Simulation summary

[vdW-DF2] orthorhombic SrSc2S3O (Cmc2_1, orthorhombic), +2.25% biaxial strain in the (001) plane, other dimensions held: calculated bandgap = 1.26 eV
[HSE06] B2 VRu, at 16 GPa: calculated bandgap = 0.00 eV [observed: VRu (CsCl type, Pm-3m) at ambient pressure: band gap 0 eV (a metal, no gap)]
[HSE06] 2H-strontium nickelate: calculated bandgap = 3.14 eV
[GGA-PBEsol] TlSbSe2 (R-3m): calculated bandgap = 0.00 eV [observed: TlSbSe2 (monoclinic, P21): band gap 0.82 eV (single crystal)]
[HSE06] CaZnCdSeO6 (R3), on the lattice of CaZnCdTeO6 (remark: doubtful: a control may not isolate what it is meant to, or may not be quite as described): calculated bandgap = 2.94 eV
[N12] PdSi (C2/m): calculated bandgap = 0.00 eV [observed: PdSi (B31, Pnma): band gap 0 eV (a metal, no gap)]
[r²SCAN] hexagonal Hf3PdCu2Zn3 (P-62m, hexagonal) (remark: doubtful: it relaxed to a cell whose proportions differ from the given one's by over 8%): calculated bandgap = 0.00 eV
[r2SCAN+SOC] orthorhombic Zr2Ti2Zn (Cmmm, orthorhombic): calculated bandgap = 0.00 eV
[evGW0@PBEsol] ordered GeSe0.5Te0.5, 2D sheet, -0.75% biaxial strain in its plane: calculated bandgap = 0.76 eV
[r²SCAN] orthorhombic Zn2OCl2 (Fddd, orthorhombic): calculated bandgap = 2.97 eV
[vdW-DF-C09] trigonal Mo2Nb2CN (P3m1, trigonal): calculated bandgap = 0.00 eV
[r2SCAN+D3(BJ)-ATM] triclinic C10H12P2O4 (P-1, triclinic): calculated bandgap = 3.96 eV
[r2SCAN+SOC] Au3AgIn3Sb2 (I-4m2), -2% biaxial strain in the (110) plane: calculated bandgap = 0.00 eV
[r2SCANh] rhombohedral LaGaO3 (R-3c), +1.8% shear strain between [0001] and [1-100]: calculated bandgap = 5.27 eV [observed: unstrained LaGaO3 (Pnma): band gap 4.4 eV]
[r2SCAN0] tetragonal SbGaO2Se (P4mm, tetragonal): calculated bandgap = 2.48 eV
[HSE06] Ca2PdAu3Cd2 (P3m1), on the lattice of Ca2PdAu3In2: calculated bandgap = 0.00 eV
[HSE06] tetragonal Fe6InSb (P4/mmm, tetragonal), +1.2% biaxial strain in the (001) plane: calculated bandgap = 0.00 eV
[TASK] monoclinic Hf2NbVO8F2 (Cm, monoclinic), at 4 GPa: calculated bandgap = 3.82 eV
[r²SCAN] BaPuO3 (Pm-3m): calculated bandgap = 0.41 eV
[HSE12s] Fe2Pt3Pd7 (C2/m), +1.8% shear strain between [010] and [100]: calculated bandgap = 0.00 eV
[AM05] monoclinic Cr3WTi2C6 (C2/m, monoclinic): calculated bandgap = 0.00 eV
[rev-vdW-DF2] C18H12N2O2 (C2), at 2 GPa: calculated bandgap = 2.67 eV
[M06] monoclinic Ag3HfF7 (Cm, monoclinic): calculated bandgap = 4.08 eV
[ωB97X] tetragonal BaLaAlO4 (I4mm, tetragonal): calculated bandgap = 9.26 eV